crystal; space group; case; theory; remark; maximum local spin moment [μB]; observed
sodium barium vanadium oxide NaBa3VO6; R-3c, No. 167; -; PBE+U; -; 0.000; -
scandium vanadium silicide ScV5Si5; C2/m, No. 12; -; PBE; -; 0.000; -
CuCrO2; R-3m; -; WC; not the ground state; 2.701; ordered moment 2.8 μB (for Cr, give or take 0.2, the largest moment of an elliptical helix, at 5 K, by neutron diffraction, on a single crystal)
As3Mn4Na4P; Pmm2, No. 25; ↑↓↑↓ spin stacking of (100) planes; LDA; -; 3.683; -